KCdSbCl6 (P312); DFT-PBEsol (remark: without LO-TO splitting); top zone-centre optical mode: 246 1/cm
LiHg2BSe4 (I-4), biaxial ε_∥ = +1.5%, (001) plane; PBE0 (remark: without LO-TO splitting); top zone-centre optical mode: 576 1/cm
ZrTi2NbN4 (zirconium titanium niobium nitride) (R3m); PET-OMAD-S (machine-learned potential) (remark: without LO-TO splitting); top zone-centre optical mode: 593 1/cm
MnCo5P (manganese cobalt phosphide) (P4/mmm); DFT-PBEsol (remark: without LO-TO splitting); top zone-centre optical mode: 430 1/cm
Pt2AgGa2 (P-3m1), on the lattice of Pt2ZnGa2; DFT-PBEsol (remark: without LO-TO splitting); top zone-centre optical mode: 225 1/cm
Ni2Ge2STe3 (R3m), fixed Pb2Ge2STe3 cell; DFT-PBEsol (remark: without LO-TO splitting); top zone-centre optical mode: 171 1/cm
Ga2Al5P4Sb3 (R3m), +4.5% biaxial strain in the (11-20) plane; DFT-PBEsol (remark: without LO-TO splitting); top zone-centre optical mode: 395 1/cm
In2Sc2AlN5 (indium scandium aluminum nitride) (R3m), fixed Y2Sc2AlN5 cell; PET-OMat-S (machine-learned potential) (remark: without LO-TO splitting); top zone-centre optical mode: 603 1/cm
KFe2IO6 (R3); HISS (remark: without LO-TO splitting); top zone-centre optical mode: 788 1/cm
CdF2 (cadmium difluoride) (P3m1); rVV10 (remark: without LO-TO splitting); top zone-centre optical mode: 317 1/cm [experiment: CdF2 (Fm-3m): highest zone-centre phonon 315 cm⁻¹ (300 K, Raman scattering)]
CdAl4Sb4S (R3m); HISS (remark: without LO-TO splitting); top zone-centre optical mode: 452 1/cm
rock-salt PbSe (Fm-3m), -1% biaxial strain in the (110) plane; rVV10 (remark: without LO-TO splitting); top zone-centre optical mode: 55 1/cm [experiment: unstrained PbSe (Fm-3m): zone-centre TO phonon 5.4 meV, or 43.6 cm⁻¹ (far-infrared reflection)]
Mn2CoAl (F-43m), -3% biaxial strain in the (110) plane; DFT-r2SCAN (remark: doubtful: the run may have ended in a false, metastable or unconverged electronic or spin state; without LO-TO splitting); top zone-centre optical mode: 386 1/cm
Ga4PAs2Sb (P-42m); DFT (LDA) (remark: without LO-TO splitting); top zone-centre optical mode: 340 1/cm
Zr-Pd-Au compound ZrPd2Au (I4/mmm); MACE-MPA-0 (machine-learned potential) (remark: without LO-TO splitting); top zone-centre optical mode: 163 1/cm
KLaS2 (R-3m), +1.5% uniaxial strain along [1-100]; DFT-r2SCAN (remark: without LO-TO splitting); top zone-centre optical mode: 241 1/cm
Ti4AsInN2 (P-6m2); PET-OMat-S (machine-learned potential) (remark: without LO-TO splitting); top zone-centre optical mode: 545 1/cm
Si6CSn2Ge3 (C2), biaxial ε_∥ = -0.8%, (001) plane; DFT-r2SCAN (remark: without LO-TO splitting); top zone-centre optical mode: 664 1/cm
TaCu3 (Fm-3m); DFT-r2SCAN (remark: without LO-TO splitting); top zone-centre optical mode: 222 1/cm
Lu2Hf2O7 (lutetium hafnate) (C2/m), fixed La2Hf2O7 cell; MACE-MPA-0 (machine-learned potential) (remark: without LO-TO splitting); top zone-centre optical mode: 678 1/cm
Nb4B2SnTe (P-6m2), uniaxially strained by +2.4% along [11-20], zero transverse strain; MACE-MPA-0 (machine-learned potential) (remark: without LO-TO splitting); top zone-centre optical mode: 459 1/cm
cristobalite-type BAsO4 (I-4), +1.2% biaxial strain in the (110) plane; DFT-PBEsol (remark: without LO-TO splitting); top zone-centre optical mode: 940 1/cm
BeHg4S3Te2 (R3m); PET-MAD-S 1.6 (machine-learned potential) (remark: without LO-TO splitting); top zone-centre optical mode: 450 1/cm
HgHfCl6 (R-3), +3% uniaxial strain along [0001]; r2SCAN+D3(BJ)-ATM (remark: without LO-TO splitting); top zone-centre optical mode: 340 1/cm